DFT results

CuO (Fm-3m) by r²SCAN => elastic constant C44 57.55 GPa, Poisson's ratio (Hill average) 0.406, longitudinal speed of sound in a polycrystal 6.019 km/s, transverse speed of sound in a polycrystal 2.400 km/s, elastic Debye temperature 386.1 K; vs measured: CuO (C2/c): Poisson's ratio 0.31 (polycrystal, measured elastic data extrapolated to full density), Debye temperature 390 K (calorimetric, low-temperature heat capacity)
Pd9HfPb2 (No. 164) by PET-OMat-S (machine-learned potential) => energy of formation -0.47 eV/atom
MnN2Se2 (No. 164) by LAK => net moment 0.60 μB/atom
CaBi2S4 (No. 166) by PET-MAD-S 1.6+D3(BJ) (machine-learned potential) => bulk modulus 39 GPa
NpSb2 (Cmce) by HSE06 => density of states within about 0.4 eV of the Fermi level 0.326 states/eV per atom, spin polarisation near the Fermi level 26.19 %, largest spin moment on one atom 3.692 μB; vs measured: ordered moment 1.9 μB (LaSb2 type, for Np)
Ga6As5Sb (No. 6) by HSE06 => calculated band gap 0.82 eV
GeSc2Te4 (No. 119) by r²SCAN => density 5.464 g/cm³, mean distance to the nearest neighbour 2.909 Å, lattice constant a 5.909 Å, lattice constant c 11.71 Å, mean distance from the Sc site to its 6 nearest neighbours 2.937 Å
WSn2S5Se (No. 8) by rev-vdW-DF2 => volume 22.5 Å³/atom